r²SCAN, of the electrons alone, at long wavelengths predicts that AgAuBr4 (I4/mcm, tetragonal) has a birefringence magnitude of 0.398 and a refractive index (RI) of 2.783.
DFT (r2SCAN) predicts that Ba2RhH4 (I4/mmm) has a net magnetization of 0.00 μB/atom.
r²SCAN+rVV10 gives ScB3O6 (Ibam, orthorhombic) an ε(0) of 10.1.
DFT (r2SCAN) gives SrOBr2 (R3m, rhombohedral) a mass density of 3.81 g cm⁻³, an energy above the lowest-energy combination of other phases of 98 meV per atom and a cohesive energy Ec of 3.55 eV per atom.
DFT (LDA) predicts that BaPdPtIn2 (I4mm) has a V/N of 22.9 Å³ per atom.
hybrid DFT (HSE06) predicts that LiNbTeO6 (P312) has a computed minimum direct band gap of 3.76 eV.
DFT (r2SCAN) predicts that YPd5Be2 (I4/mmm, tetragonal) has an electrical resistivity of a square nanowire 8 nm wide at 300 K (r2SCAN) of 29.1 μΩ·cm.
DFT (r2SCAN) gives HfS2 (Pnma) an ε∞ of 11.16. As measured, HfS2 (CdI2 type, P-3m1) has an electronic permittivity of 5.3 (in the basal plane, 298 K, infrared reflectance).
DD-r²SCANH with spin-orbit coupling gives K2NbO3(OH) (Cm, monoclinic) a computed band-gap energy of 4.65 eV.
DFT (r2SCAN) gives Pd2CuZn (P4/mmm, tetragonal) a mass density of 10.50 g cm⁻³, a cohesive energy Ec of 3.80 eV per atom and a Fermi-level density of states of 0.177 per eV per atom.
r²SCAN+rVV10 predicts that Ruddlesden-Popper Ba2ZrO4 has a V/N of 16.8 Å³ per atom. Experiment gives it a volume of 17.16 Å³/atom (diffraction).
DFT (r2SCAN) gives NaLi2PS4 (Pna2_1, orthorhombic) (temperature: 300) a largest eigenvalue of κ_lat (r2SCAN, phonon BTE, T = 300 K) of 1.18 W/m-K, an average lattice thermal conductivity κL at 300 K without isotope scattering (Boltzmann transport equation, r2SCAN) of 0.92 W/m-K, a four-phonon scattering fraction for heat-carrying modes at 300 K from the Boltzmann transport equation with r2SCAN of 17 % and a phonon mean free path at 50% cumulative lattice thermal conductivity at 300 K (BTE, r2SCAN) of 20.1 nm.
DFT (r2SCAN) predicts that Ti4PbC2Bi (P-6m2) has a net magnetization of 0.00 μB/atom.
DFT-PBEsol gives Li2Cd2Sn (P4/mbm) (wavelength: 300, thickness: 10) a smallest eigenvalue of the plasma frequency tensor of 6.00 eV, a ratio of the second-largest to the largest principal plasma energy of 0.87, an optical reflectance for 300 nm light of 71 %, a plasmonic quality factor −ε1/ε2 at 300 nm of 1.80, a lightness index L* of 91 and a redness (a*) of -1.
r²SCAN+rVV10 gives RbMgAlF6 (Imma, orthorhombic) (remark: without LO-TO splitting) a highest-frequency Γ mode without LO–TO splitting of 658 cm-1.
PBEsol, quasi-harmonic to first order predicts that Co2Ni2BeB4 (Immm, orthorhombic) has an average linear thermal expansion coefficient at 300 K (PBEsol) of 7.2 ppm/K, an average linear thermal expansion coefficient from 300 to 1000 K calculated with PBEsol of 9.1 ppm/K, a thermodynamic Gruneisen parameter γth from PBEsol at T = 300 K of 1.26 and an isochoric thermal pressure coefficient at 300 K calculated with the PBEsol functional of 4.70 MPa/K.
r²SCAN+rVV10 gives Sr2NBr (R-3m, rhombohedral) a computed band-gap energy of 2.21 eV.
DFT (r2SCAN) predicts that K2TiF6 (P-3m1, trigonal) has a V/N of 14.4 Å³ per atom. In the lab, it shows a volume of 14.63 Å³/atom (diffraction).
DFT-PBEsol predicts that NbBe2B2 (I4/mmm, tetragonal) (compare: mixture) has an electronic band gap from the PBE functional revised for solids (PBEsol) of 0.00 eV.
r²SCAN+rVV10 predicts that WOI4 (I4/m, tetragonal) has a V/N of 30.9 Å³ per atom.
DFT (r2SCAN) gives TlGeCl3 (R3c, rhombohedral) a mass density of 4.17 g cm⁻³, an energy above the lowest-energy combination of other phases of 25 meV per atom and a cohesive energy Ec of 3.01 eV per atom.
rev-vdW-DF2 predicts that Al2I3Br3 (Cm, monoclinic) has a V/N of 31.5 Å³ per atom.
HSE06 with spin-orbit coupling predicts that CsHgI3 (Pmm2, orthorhombic) has an Eg (HSE06+SOC) of 1.97 eV, a HSE06 spin splitting at the valence band maximum of 13 meV, a HSE06 valence-band-edge Rashba constant of 0.48 eV Å, a HSE06 share of the spin texture along one axis near the VBM of 100 %, an overall uniaxial spin fraction at the valence band maximum in HSE06 of 100 % and a HSE06 spin splitting at the conduction band minimum of 11 meV.
DFT (r2SCAN) predicts that TiV4B4P3 (P-6m2, hexagonal) has a phonon-limited resistivity at 300 K along the most conductive direction (r2SCAN) of 19.07 μΩ·cm, a ρ_max/ρ_min over crystal directions in r2SCAN of 1.56, a r2SCAN electron-phonon resistivity at 77 K in the Ziman approximation of 1.09 μΩ·cm, a phonon-limited TCR at 300 K of 0.461 % per K, a Drude relaxation time at 300 K (r2SCAN) of 24.7 fs and an unscreened plasma frequency ωp from the r²SCAN functional of 3.03 eV.